Calculations on Sc3Zr3MnSb2 (space group P-62m) with r²SCAN yield a DOS near EF (about ±0.2 eV) of 0.864 states/eV per atom, an electron spin polarization in an energy window around EF of 31.31 % and a largest single-site spin moment (m_max) of 2.300 Bohr magnetons. With HSE06, we obtain for Hf4Pt4AlInSb2 (space group I-4) a volume of 20.7 Å^3/atom. Calculations on Ni3O (space group No. 182) (on the lattice of Ni3N) with LDA yield a DOS near EF (about ±0.2 eV) of 1.320 states/eV per atom and a largest single-site spin moment (m_max) of 0.000 Bohr magnetons. Calculations on Al7Co2Mn2 (space group No. 12) with r²SCAN yield a DOS near EF (about ±0.4 eV) of 0.377 states/eV per atom, an electron spin polarization in an energy window around EF of -21.70 % and a largest single-site spin moment (m_max) of 2.639 Bohr magnetons. Calculations on 1T-titanium ditelluride (space group No. 164) with r²SCAN+D3(BJ) yield an enthalpy of formation of -0.83 eV per atom. In experiments on TiTe2 (P-3m1), the formation enthalpy is -50.9 kcal/mol, or -0.736 eV/atom. With PBEsol, we obtain for MnIr2 (space group C2/m) (remark: not the ground state; doubtful) a Debye temperature from elastic constants of 455.8 K. Calculations on Ni2SbAsO8 (space group No. 44) with PBEsol yield a DOS near EF (about ±0.4 eV) of 0.267 states/eV per atom, an electron spin polarization in an energy window around EF of 2.57 % and a largest single-site spin moment (m_max) of 0.815 Bohr magnetons. With PET-OMAD-S+D3(BJ) (machine-learned potential), we obtain for AlAsSiS (space group No. 156) (+1% biaxial strain in the (0001) plane, other dimensions held) (remark: doubtful: it relaxed to a cell whose proportions differ from the given one's by over 8%) an energy difference ΔE with respect to the unstrained lattice of 1.920 meV/atom and an average in-plane stress (σxx + σyy)/2 (tensile > 0) of 1.496 GPa. Calculations on CdRb2Ge (space group No. 63) with SevenNet-l3i5 (machine-learned potential) yield a bulk modulus K of 13 GPa. Calculations on BeCd2Mg3Se6 (space group No. 156) with PET-OMat-S (machine-learned potential) yield an enthalpy of formation of -0.90 eV per atom. With HISS, we obtain for Ni3Sb2 (space group Ibam) (-1% biaxial strain in the (001) plane) a volume of 15.1 Å^3/atom. With vdW-DF2, we obtain for Bi4Mg4Ca3BaH4 (space group No. 107) a hole effective mass mh* harmonically averaged over directions of 0.267 m0. With PBEsol, we obtain for Ni9Fe2Ge (space group No. 123) a volume of 10.7 Å^3/atom. Calculations on LiGeBiTe3 (space group P3m1) with PBEsol yield a hole effective mass mh* harmonically averaged over directions of 0.291 m0, a GH of 22.72 GPa, an E_Hill of 56.75 GPa, an elastic modulus C11 of 75.66 GPa and an elastic modulus C12 of 20.60 GPa. Calculations on Ru5MoSi4 (space group No. 123) with HSE06 yield a volume of 12.6 Å^3/atom. With PBE0, we obtain for orthorhombic zinc silicon nitride (space group No. 33) a calculated energy band gap of 5.58 eV. With PET-OMAD-S (machine-learned potential), we obtain for Sn2HgMgP4 (space group No. 82) a minimum optical phonon frequency ω_min at the Γ point (imaginary modes negative) of 53.99 cm^-1. With MACE-MPA-0+D3(BJ) (machine-learned potential), we obtain for NpCs2Cl6 (space group No. 225) a minimum optical phonon frequency ω_min at the Γ point (imaginary modes negative) of 44.01 cm^-1. With PBEsol, we obtain for ZnPb3S2Te2 (space group No. 156) a volume of 34.4 Å^3/atom. Calculations on MgHg2Be2Se5 (space group I-4m2) with r²SCAN yield a hole effective mass mh* harmonically averaged over directions of 0.317 m0. With HSE06, we obtain for AgCuS (space group Cmcm) (-3% biaxial strain in the (001) plane, other dimensions held) a calculated energy band gap of 0.53 eV. In experiments on unstrained AgCuS (room-temperature orthorhombic (beta), Cmc21), the band gap is 0.9 eV (optical diffuse reflectance). With PBEsol, we obtain for Ti3MoPd2 (space group P-3m1) (at 4 GPa) a DOS near EF (about ±0.4 eV) of 0.976 states/eV per atom. Calculations on zinc-blende gallium nitride with HSE06 yield a calculated energy band gap of 3.06 eV. Experiment gives it a band gap of 3.23 eV (β, 300 K, direct). Calculations on LiTaOsSn (space group F-43m) with HSE06 yield a calculated energy band gap of 1.23 eV. With r²SCAN, we obtain for AlWTiHf2N5 (space group Imm2) a volume of 10.3 Å^3/atom. Calculations on Zr3Hf3Y4O18 (space group No. 8) with r²SCAN0 yield a calculated energy band gap of 5.60 eV. Calculations on zinc-blende titanium carbide with r²SCAN yield a transverse elastic wave velocity in the polycrystal of 3.515 km s⁻¹ and a Debye temperature from elastic constants of 500.0 K. Experimentally, TiC (Fm-3m) has a transverse speed of sound of 6.1 km/s (ceramic, 96% dense, pulse-echo ultrasonic) and a Debye temperature of 845 K (calorimetric, per gram-atom basis, average or preferred value, low-temperature heat capacity). With r²SCAN, we obtain for Ga2GeN (space group No. 194) (at 3 GPa) a ΔV/V0 of -2.577 %. Calculations on TiSc2C2 (space group No. 12) (on the lattice of Sc2MnC2) with PBEsol yield a R at 589 nm of 41.45 %, a real part of the complex refractive index at 589 nm of 2.725, an imaginary part of the refractive index at 589 nm of 2.178, a real part of the complex refractive index at 193 nm of 1.776 and an imaginary part of the refractive index at 193 nm of 1.828. Calculations on BiInLiCs (space group No. 160) with LDA yield a volume of 34.3 Å^3/atom. With rSCAN, we obtain for Hg3Mg2S5 (space group No. 119) a calculated energy band gap of 1.05 eV. Calculations on AgCu2Au (space group No. 119) with r²SCAN yield a DOS near EF (about ±0.2 eV) of 0.265 states/eV per atom and a mean Fermi velocity ⟨vF⟩ of 11.99 10⁵ m/s.